Calculated properties

Y2O2Te (I4/mmm), +1.6% uniaxial strain along [100] | LDA | V/N 18.3 Å3/atom
monoclinic CuC4N2H4Cl2 (No. 12), at 1.5 GPa | rVV10 | lowest zone-centre optic mode frequency (negative when imaginary) 100.5 cm^-1
tetragonal hafnium silicate (HfSiO4) (No. 119) | mBEEF | V/N 11.1 Å3/atom [observed: HfSiO4 (I41/amd): volume 10.73 Å³/atom (diffraction)]
tetragonal LaCuO (No. 129) | PBEsol (remark: without LO-TO splitting) | maximum zone-center phonon frequency (no LO-TO splitting) 468 cm^-1
LiBeAs (P4/nmm), +3% biaxial strain in the (100) plane | GW (G0W0 from PBE) | calculated electronic band gap 1.47 eV
hexagonal RuW3CN3 (No. 187) | PBEsol | V/N 10.0 Å3/atom
tetragonal perovskite SRO (No. 140), -0.5% biaxial strain in the (110) plane | HSE06 | calculated electronic band gap 0.00 eV [observed: unstrained SrRuO3 (phase not stated): band gap 0 eV (metallic, no gap)]
monoclinic Sn3CSi6 (No. 8) | HSE06 | heat of formation 0.26 eV per atom
Mo2GaC MAX phase, -1% biaxial strain in the (0001) plane | r²SCAN | density of states within about 0.2 eV of the Fermi energy 0.520 states/eV per atom | elastic strain energy 1.695 meV per atom | average in-plane normal stress (+ tensile, − compressive) -2.263 GPa
trigonal Mg2ZnSSe2 (No. 156), on the lattice of Cd2ZnSSe2 | r2SCAN+rVV10+SOC | calculated direct band gap 2.151 eV
orthorhombic Li3Cu (No. 25) | HSE06 | lowest zone-centre optic mode frequency (negative when imaginary) 71.68 cm^-1
rhombohedral BeMg3Se4 (No. 160) | CAM-B3LYP+SOC | calculated direct band gap 6.242 eV
CsSrH2F (P4/mmm) | PBEsol | heat of formation -1.41 eV per atom
rhombohedral CdAlSbSe (No. 160) | r²SCAN | effective mass of electrons 0.12 mₑ
tetragonal ordered Sn0.5Ge3.5C (No. 119) | HSE06 | density of states within about 0.2 eV of the Fermi energy 0.157 states/eV per atom
MgZnGe2As4 (I-4) | LDA | bulk elastic modulus 67 GPa